First-principles data

| compound | space group | theory | cell volume per atom [Å³/atom] | experiment |
|---|---|---|---|---|
| LaRh2P2 | I4/mmm, No. 139 | GGA-PBE | 17.8 | - |
| VIr3Ge4 | Pm, No. 6 | r²SCAN | 15.8 | - |
| ThMn2Zn2 | I4/mmm, No. 139 | r²SCAN | 19.3 | - |
| Li4FePt5 | P-6m2, No. 187 | r²SCAN | 13.7 | - |
| NpGa2 | P4_332, No. 212 | r²SCAN | 22.8 | - |
| NaFeO2 | P63mc | r2SCAN+U | 10.7 | NaFeO2 (Pna21): volume 13.60 Å³/atom (diffraction) |
| CaSiB3 | I4_1/amd, No. 141 | r²SCAN | 12.9 | - |
| NpBe2Si2 | C2/m, No. 12 | r²SCAN | 14.6 | - |
| CePt3B | P4mm, No. 99 | r²SCAN | 16.4 | - |
| CaLuNi8B2 | P6/mmm, No. 191 | r²SCAN | 11.9 | - |
| Cs4SnSeCl4 | C2/m, No. 12 | r2SCAN+rVV10 | 38.5 | - |
| In2Se3 | R3m, No. 160 | r²SCAN | 28.3 | volume 27.25 Å³/atom (diffraction) |
| ordered Sr0.5Ca0.5CO3 | Pmc2_1, No. 26 | r²SCAN | 12.3 | volume 12.24 Å³/atom (diffraction) |
| K4Cu3Cl8 | I4/mmm, No. 139 | r2SCAN+rVV10 | 26.3 | - |
| SiI2ClF5 | P1 | r2SCAN+D4 | 22.7 | - |
| KScP2O6 | P6_3/mmc, No. 194 | r²SCAN | 14.2 | - |